{"compound": "Cs2LiInCl6", "space_group": "Fm-3m", "system": "at 1 GPa", "method": "PET-MAD-S 1.6 (machine-learned potential)", "volume per atom [Å^3/atom]": 26.5, "measured": "Cs2LiInCl6 (R-3m) at ambient pressure: volume = 28.02 Å³/atom (diffraction)"}
{"compound": "Y4Sc2C3", "space_group": "#12", "method": "r2SCAN", "volume per atom [Å^3/atom]": 21.4}